Simulation summary

Al2BiSbO8 (Cmmm) by r2SCAN -> lattice constant a 6.376 Å, b 6.483 Å, cell parameter along the c axis 6.193 Å
In2S3 (P1), Sb dopant on a S site (site 2 of 3), on 1 of 21 sublattice sites by rVV10 -> lattice constant a 3.901 Å, b 3.944 Å, cell parameter along the c axis 9.259 Å, average nearest-neighbor distance at the 3-coordinate dopant site 2.865 Å, volumetric strain based on volume per atom 1.619 %
Hf3TiS3Se5 (Pm), nanosheet, N = 2 layers by PET-MAD-S 1.6+D3(BJ) (machine-learned potential) -> cleaving energy 0.37 J m⁻²
Cd4Zn2STe5 (P1), Ga substituting for Zn (site 1 of 2), 1 in 6 by HSE06 -> energy of substitution 1.31 eV
La2Rh3PtP4 (C222), neutral C interstitial defect, 30-atom supercell by r2SCAN+SOC -> density of states N(E) averaged over approximately EF ± 0.4 eV 0.368 states/eV per atom
Hf3Ta2NbC6 (P-1), neutral O interstitial, 24-atom cell, from the pure elements by HSE06 (remark: doubtful: it includes the strain energy of another functional's geometry) -> defect formation enthalpy ΔHf 2.05 eV
HfTiTa2Ge2 (I4mm), (100) slab, 7.6 Å slab by r2SCAN -> surface energy σ 2.40 J m⁻²
rutile-type CrO2 by PET-OMat-S (machine-learned potential) -> volume per atom 10.0 Å^3/atom [observed: volume 9.50 Å³/atom (diffraction)]
Ti3Mo2Ni (P4/mmm), neutral Ni vacancy, 24-atom cell by r2SCAN (remark: doubtful: the result may have an error that comes from the set-up or the analysis) -> average nearest-neighbor outward relaxation at the defect site -0.007 Å
Ta4Pt (I4/m), neutral antisite Ta on the Pt sublattice, 25-atom supercell by r2SCAN+rVV10+SOC -> density of states N(E) averaged over approximately EF ± 0.4 eV 0.733 states/eV per atom
Mn2Rh3Sb (P-3m1), (10-10) surface, 11.3 Å film by PBEsol+DMFT -> maximum dynamically screened moment of a d shell in the paramagnetic state 4.190 μ_B, highest instantaneous on-site magnetic moment of the d electrons 4.258 μ_B
CsRb4Br5 (Immm) by PET-MAD-S 1.6 (machine-learned potential) -> bulk elastic modulus 12 GPa
In4Ga4As7Sb (Pm), Pb dopant on an In site (site 4 of 4), on 1 of 8 sublattice sites by r2SCAN+SOC (remark: doubtful: it includes the strain energy of another functional's geometry) -> energy of substitution 1.48 eV
ScPtGa (P-62m), W dopant on a Sc site, W doping level: 16.7% by optB86b-vdW -> density of states N(E) averaged over approximately EF ± 0.4 eV 0.512 states/eV per atom
thiogallate-type CdAl2S4, Ge dopant on an Al site (site 2 of 2), on 1 of 10 sublattice sites by r2SCAN -> lattice constant a 5.614 Å, cell parameter along the c axis 10.20 Å, average nearest-neighbor distance at the 4-coordinate dopant site 2.405 Å, volumetric strain based on volume per atom 1.103 %
NiCu (C2/m) by r2SCAN -> net magnetic moment μ 0.20 μ_B/atom